Calculated properties

We ran MACE-MPA-0 (machine-learned potential) on AgTeS2 (Pmn21) (at 1 GPa) (remark: doubtful: it relaxed to a cell whose proportions differ from the given one's by over 8%) and found that its average volume per atom is 25.5 Å^3/atom.

When CF5NS2 (P-1) at ambient pressure is measured, the volume is 15.72 Å³/atom (diffraction). When CF5NS2 (P-1) (3 GPa) is calculated with rev-vdW-DF2, the average volume per atom is 12.7 Å^3/atom.

We ran EAM (force field) on Cu3Mo (Pm-3n) and found that its average volume per atom is 13.5 Å^3/atom.

We ran r2SCAN0 on HoLiO2 (R-3m) and found that its average volume per atom is 12.0 Å^3/atom.

When ZrSnSe2S2 (P-4) (at 6 GPa) is calculated with DFT (PBEsol), the average volume per atom is 23.5 Å^3/atom.

When Al2In3N4Sb (R3m) (4.5 GPa) is calculated with DFT (PBEsol), the average volume per atom is 15.8 Å^3/atom.

When C10H8Cl2AuI2N2 (P-1) is calculated with r2SCAN+D3(BJ), the average volume per atom is 13.8 Å^3/atom.

When InZr3N2 (P63/mmc) (12 GPa) is calculated with DFT (PBEsol), the average volume per atom is 14.4 Å^3/atom.

When SnPbMgTe3 (P3m1) is calculated with hybrid DFT (HSE06), the average volume per atom is 31.0 Å^3/atom.

When Bi4Ag2Au (C2/m) is calculated with PET-OMAD-S (machine-learned potential), the average volume per atom is 25.4 Å^3/atom.

When NbTa5 (P-3m1) ([0001] axis strained uniaxially by -1.5%) is calculated with DFT (PBEsol), the average volume per atom is 17.6 Å^3/atom.

When GdLa6Se8 (Fm-3m) is calculated with PET-OMat-S (machine-learned potential), the average volume per atom is 29.9 Å^3/atom.